MgZnTe2 [R3m], (11-20) surface, 8.8 Å film | MACE-MPA-0+D3(BJ) (machine-learned potential) | surface formation energy: 0.4 J/m2
ferroelectric lithium metatantalate(11-20), 7.8 Å thick film | r2SCAN+D3(BJ)-ATM | surface formation energy: 1.7 J/m2
Pd2SiGe [Pmc21], (010) surface, 12.3 Å film | r2SCAN | surface formation energy: 1.6 J/m2
Fe2Ni [I4/mmm], neutral interstitial N (N_{i}), 27-atom simulation cell | r2SCAN | density of states N(E) averaged over approximately EF ± 0.4 eV: 0.638 states/eV per atom | DOS spin polarization near EF: -50.33 % | total magnetization of the cell: 54.65 μ_B | largest local spin magnetic moment μ_spin: 2.922 μ_B
ordered W0.5Mo0.5Si2, film, in (100) orientation,, ~8 Å thick ({001} of the parent tetragonal lattice), outermost Si replaced by As | SCAN | workfunction: 4.9 eV
BaLaAuSi3 [Amm2], Bi replacing Si (BiSi) (site 1 of 6), 1 of 12 replaced | LDA | density of states N(E) averaged over approximately EF ± 0.4 eV: 0.507 states/eV per atom
Ge2SiC [P3m1], neutral Ge antisite on the Si site (GeSi) (next to 4 C), 32-atom simulation cell | GFN1-xTB (tight binding) | density of states N(E) averaged over approximately EF ± 0.4 eV: 0.163 states/eV per atom
TiTa2Ge2Si4 [C2], neutral Ta vacancy (VTa), 27-atom simulation cell | PBEsol | density of states N(E) averaged over approximately EF ± 0.4 eV: 0.345 states/eV per atom
β-tritin tetranitride | PBE | calculated Eg: 0.3 eV; vs measured: Sn3N4 (γ, spinel, Fd-3m): band gap = 1.55 eV
beta-disodium disulfide(11-20), 9.0 Å thick film | LDA | electron affinity (EA): 2.7 eV
Ga2AlPAs2 [P3m1] | PET-OMAD-S (machine-learned potential) | bulk modulus K: 70 GPa
Ni3Ga4(110) [C2/m], 10.9 Å thick film | WC | density of states N(E) averaged over approximately EF ± 0.2 eV: 0.510 states/eV per atom
Ga3SeS2 [C2/m], two-dimensional crystal, 2 layers thick | HSE06@PBE | valence band maximum below the vacuum level: 6.2 eV
TiAu4 [I4/m], (110) surface, 13.6 Å film | r2SCAN | workfunction: 5.0 eV
Hf2TiC3 [P-3m1] | PBEsol | density of states N(E) averaged over approximately EF ± 0.4 eV: 0.156 states/eV per atom
SrBiSbO6 [P312] | MACE-MPA-0 (machine-learned potential) | volume: 16 Å3/atom
ordered Zr0.5Ti0.5Si [Pmn21] | PET-MAD-S 1.6 (machine-learned potential) | bulk modulus K: 132 GPa
In3AsSb2 [P3m1], (11-20) surface, 9.0 Å film | PBE | valence band maximum below the vacuum level: 4.6 eV
Cs2CdCl3F [I4mm] | SevenNet-l3i5 (machine-learned potential) | volume: 33 Å3/atom
TaNbGeSe [P1] | PET-MAD-S 1.6 (machine-learned potential) | modulus of rigidity (Hill average): 95.50 GPa | E_Hill: 239.0 GPa | highest Γ-point phonon frequency of the simulation cell: 298.9 cm⁻¹ | E_mix (ref. Nb2GeSe and Ta2GeSe, both Imm2): -2.723 meV atom⁻¹
ZrO2 [P42/nmc], neutral Zr vacancy, 24-atom cell | PBEsol | largest local spin magnetic moment μ_spin: 0.628 μ_B
CaBiS2F, two-dimensional crystal | HSE06@PBE | electron affinity (EA): 4.0 eV
V3CN2 [P-3m1], neutral C vacancy, 24-atom cell | LDA | density of states N(E) averaged over approximately EF ± 0.4 eV: 0.738 states/eV per atom
Ca3AsCl3 [Pm-3m], S substituting for Cl, 1 in 12 | WC | calculated max. energy gap near EF: 1.888 eV | calculated occupied-unoccupied gap: 0.000 eV
Ge7Si5 [Cm], neutral Si vacancy (VSi) (site 4 of 5), 36-atom simulation cell | PBEsol | calculated occupied-unoccupied gap: 0.000 eV
Mg4Ag3Au [Im-3m], neutral Mg-on-Ag antisite, 64-atom cell | r2SCAN+D3(BJ) | density of states N(E) averaged over approximately EF ± 0.4 eV: 0.268 states/eV per atom
rocksalt cadmium(II) selenide | PBEsol | volume: 22 Å3/atom; vs measured: CdSe (P63mc): volume = 28.05 Å³/atom (diffraction)
Cs2PbSnCl6 [Fm-3m] | PET-MAD-S 1.6 (machine-learned potential) | formation enthalpy: -1.7 eV per atom
Na3AlGeSe [Ima2], (010) surface, 6.9 Å film | PBEsol+D3(BJ) | calculated Eg: 0.7 eV
copper monoxide [P42/mmc], P replacing O (PO), 1 of 16 replaced | MACE-MPA-0 (machine-learned potential) | energy of substitution: 2.2 eV
hafnium(IV) silicate [Cmmm], Ga replacing Si (GaSi), 1 of 4 replaced | PBE (remark: doubtful: it includes the strain energy of another functional's geometry) | energy of substitution: 2.9 eV
Tl2NiSnTe4(100) [I-42m], 8.4 Å thick film | PBEsol | workfunction: 4.7 eV